When CeFeGe3 (#107) is calculated with SCAN+rVV10 (remark: doubtful: the average over energy may be far from the value at the Fermi level itself, and can even change the other way), the electronic density of states near the Fermi level (within about 0.2 eV) is 0.737 states/eV per atom.
When ordered Sn0.5Ge0.2Si0.3 (#44) (biaxial ε∥ = -0.8%, (100) plane) is calculated with HISS (remark: doubtful), the theoretical min. direct gap is 0.256 eV.
We ran DFT-r2SCAN on MgZn5O6 (P-3m1) (remark: without LO-TO splitting) and found that its top zone-centre optical mode is 618 1/cm.
When LaInGe (P3m1) is calculated with DFT-HSE06, the theoretical Eg is 0.0 eV.
We ran DFT-PBEsol on ordered Mg0.25Zn0.75O (#139) and found that its theoretical Eg is 1.3 eV. As measured, Mg0.25Zn0.75O (alloy, P63mc) has a band gap of 3.83 eV (film, optical absorption).
We ran DFT-r2SCAN on La2TlO4F (#12) and found that its static εr is 24.
We ran vdW-DF3-opt2 on Cs2PbF6 (#164) and found that its theoretical Eg is 3.7 eV.
We ran N12 on CdMgPtSb (#216) and found that its atomic volume is 19 Å^3/atom.
We ran DFT-HSE06 on Sr2ZnSeO6 (#225) and found that its E_form is -1.8 eV per atom.
We ran PET-OMAD-S+D3(BJ) (machine-learned potential) on In2GaTeSe2 (P3m1) (-0.8% uniaxial strain along [11-20]) and found that its elastic strain energy is 0.339 meV per atom and its longitudinal stress in uniaxial tension (+) or compression (−) is -0.481 GPa.
When Ba4Cd2BiAs3 (Cm) is calculated with DFT-HSE06, the atomic volume is 35 Å^3/atom.
When boron triiodide (#176) (external pressure of 2 GPa) is calculated with PET-OMat-S+D3(BJ) (machine-learned potential) (remark: without LO-TO splitting), the top zone-centre optical mode is 689 1/cm.
When CsBiS2 (R-3m) is calculated with DFT (LDA), the atomic volume is 29 Å^3/atom.
We ran DFT-PBEsol on ordered Rb0.5Na0.5MgAs (#99) (remark: doubtful) and found that its average ε∞ is 7.693 and its direction-averaged n(0) is 2.774.
When Zr3Ti3Zn2Si (#189) is calculated with DFT (LDA), the E_form is -0.4 eV per atom.
When Mg4Al (#71) is calculated with BEEF-vdW, the atomic volume is 21 Å^3/atom.